First-principles data

| compound | space group | functional | volume [Å³ per atom] | expt. |
|---|---|---|---|---|
| Sr₁₅SnW₈O₄₀ | P1, #1 | r2SCANh | 13.9 | - |
| LaGaN | Cmcm, #63 | r2SCAN+rVV10 | 18.0 | - |
| CO2 | I-42d | r²SCAN | 7.6 | CO2 (Pa-3): volume 14.82 Å³/atom (150 K, diffraction) |
| Gd₂IrTe | Cmcm, #63 | r2SCAN+rVV10 | 25.8 | - |
| bixbyite-type Bi₂O₃ | - | r²SCAN | 17.1 | Bi2O3 (P-421c): volume 16.88 Å³/atom (diffraction) |
| Y4Rh2N | Fd-3m | r²SCAN | 19.9 | - |
| LiC₅ | Cmmm, #65 | r²SCAN | 8.3 | - |
| Cd4BeS5 | I-4 | r2SCANh | 22.6 | - |